BiSbS3 [C2/m, #12]
functional: PBE+D3(BJ)
volume: 24.0 Å³ per atom

NaHFCl [R3m, #160]
functional: PET-MAD-S 1.6+D3(BJ) (machine-learned potential)
volume: 17.1 Å³ per atom

NaAgSc2Se4 (sodium silver scandium selenide) [P4/mmm, #123]
functional: PET-MAD-S 1.6 (machine-learned potential)
volume: 21.5 Å³ per atom

In2AlP2As [Cm, #8]
functional: SevenNet-l3i5+D3(BJ) (machine-learned potential)
volume: 24.6 Å³ per atom

MnSeO3 [Pnma, #62]
functional: r2SCAN
remark: not the ground state
volume: 12.3 Å³ per atom
lab value: volume = 12.33 Å³/atom (diffraction)

LaAlO3 (lanthanum aluminum oxide) [I4/mcm, #140]
functional: PBE
volume: 11.1 Å³ per atom
lab value: LaAlO3 (Pm-3m): volume = 11.08 Å³/atom (diffraction)

GeSiC [P3m1]
functional: PBEsol
volume: 13.8 Å³ per atom

BaSrHf2O6 [P4/mmm]
functional: PBE
volume: 14.5 Å³ per atom